First-principles data

Within DFT-HSE06, BaCu2Te2Se6 (P-1) is found to have a calculated band gap of 0.4 eV. Within DFT-HSE06, Zn2SiS4 (I-42m) is found to have a calculated band gap of 4.1 eV. BaNb2O3(PO4)2 (R-3m) was studied in DFT-HSE06, where its calculated band gap equals 3.5 eV. As measured, it has a band gap of 3.55 eV (powder, UV/Vis spectroscopy). Within DFT-HSE06, Zn(OH)F (zinc hydroxyfluoride) (Pnma) is found to have a calculated band gap of 4.8 eV. Experimentally, Zn(OH)F (Pna21) has an optical gap of 3.6 eV (298 K, direct transition assumed in Tauc analysis, UV-Vis Tauc plot).